Computed values

MgGeZn2SO3 [Pmm2] was studied in TASK (remark: doubtful), where its hole mass (harmonic mean over directions) equals 3.520 m_e.
Within PET-MAD-S 1.6 (machine-learned potential), Rb2CdZnF6 [Fm-3m] is found to have a formation energy of -2.80 eV per atom.
Within SevenNet-0 (machine-learned potential), ScTiO [P4/nmm] is found to have a shear modulus (Hill average) of 35.57 GPa, a Young's modulus (Hill average) of 100.9 GPa, an elastic constant C11 of 247.7 GPa, an elastic constant C12 of 196.1 GPa, an elastic constant C13 of 182.8 GPa and an elastic constant C33 of 232.5 GPa.
zinc-blende cadmium sulfide (+1% (110) biaxial strain) was studied in r2SCAN meta-GGA (remark: without LO-TO splitting), where its highest zone-center phonon equals 227 cm⁻¹. Experiment gives CdS (F-43m) a highest zone-centre phonon of 246 cm⁻¹ (film, 4.1 nm, 100 K, in situ resonant Raman).
Sc4As3Se [Pm-3m] was studied in r2SCAN meta-GGA, where its phonon-limited resistivity at 300 K equals 18.3 μΩ cm.
Within DFT (PBEsol), NaScBi2O6 [R3] (+3% biaxial strain in the (0001) plane) (remark: doubtful) is found to have a mean electronic relative permittivity of 7.618 and a long-wavelength refractive index (mean over directions) of 2.760.
Within DFT (PBEsol), K5CuSbAs [R3m] (remark: doubtful) is found to have a mean electronic relative permittivity of 6.608 and a long-wavelength refractive index (mean over directions) of 2.571.
InGaAs2 [R3m] was studied in HISS, where its calculated smallest direct gap equals 0.921 eV. Experiment gives Ga0.5In0.5As (alloy, F-43m) a band gap of 0.81 eV.